At the r2SCAN level, β-Sn₃N₄(0001) surface (thickness t = 8.7 Å) shows an IP of 5.91 eV. As measured, Sn3N4 (Fd-3m) has an ionisation energy of 5.9 eV (film).
At the PBEsol level, rhombohedral InGaNSb(112̄0) surface (space group R3m) (thickness t = 7.8 Å) shows an IP of 4.48 eV.
At the PBE level, trigonal ordered Mg₀.₅Zn₀.₅O(112̄0) surface (space group P3m1) (thickness t = 6.6 Å) shows an IP of 5.77 eV.
At the PBE level, the (010) surface of ScInN2 (space group Pmmn) (4.6 Å film) shows an IP of 4.13 eV.
According to LDA, trigonal Te(0001) surface (space group P3₁21) (thickness t = 6.0 Å) has an IP of 5.53 eV. When Te (P3121) is measured, the ionisation energy is 4.9 eV (sum of gap and electron affinity).
According to PBE+D3(BJ), a freestanding sheet of monoclinic Sc₂Sb₂SeTe₅ (space group Cm) (2-layer stack) (remark: doubtful: the k-points may have missed a band edge, or a crossing of bands) has an IP of 4.92 eV.
At the PBEsol level, monoclinic InGa₂Al₃N₆(010) surface (space group Cm) (thickness t = 14.4 Å) shows an IP of 6.09 eV.
According to PBEsol+D3, a freestanding sheet of rhombohedral BiSbSTe₂ (space group R3m) (2-layer stack) (remark: doubtful) has an IP of 5.94 eV.
At the PBE level, trigonal ordered Cd₀.₅Hg₀.₅Te(112̄0) surface (space group P3m1) (thickness t = 9.4 Å) shows an IP of 5.26 eV.
According to HSE06@PBE, β-Ga₂O₃(100) surface (thickness t = 6.1 Å) has an IP of 8.41 eV.
At the HSE06@PBE level, trigonal InGaAlAs₃(112̄0) surface (space group P3m1) (thickness t = 4.1 Å) shows an IP of 5.71 eV.
According to PBEsol+D3, the (101̄1) facet of lonsdaleite (C) (d_slab = 8.7 Å, hydrogen termination) has an IP of 3.34 eV.
According to PBEsol, monoclinic AlAsN₂O(010) surface (space group Cc) (thickness t = 5.8 Å) has an IP of 6.17 eV.
At the LDA level, a freestanding sheet of 3R-WS₂ (space group R3m) (layer number N = 1) shows an IP of 5.93 eV. When WS2 (R3m) is measured, the ionisation energy is 5.74 eV (film, 1 layer).
According to HSEsol, α-SnS(110) surface (space group Pnma) (thickness t = 7.6 Å) has an IP of 5.64 eV. In the lab, SnS (Pnma) shows an ionisation energy of 4.71 eV (single crystal, 300 K, XPS).
At the PBE+D3 level, trigonal Sn₂SiGe₃(112̄0) surface (space group P3m1) (d_slab = 6.3 Å, hydrogen termination) shows an IP of 4.39 eV.